formula & space group & functional & formation energy from the elements [eV/atom] & experiment \\
\hline
lanthanum(III) phosphate & I-42m & r2SCAN meta-GGA & -3.2 & LaPO4 (P21/c): formation enthalpy = -1994 kJ/mol, or -3.445 eV/atom (powder, 298 K, oxide melt solution calorimetry) \\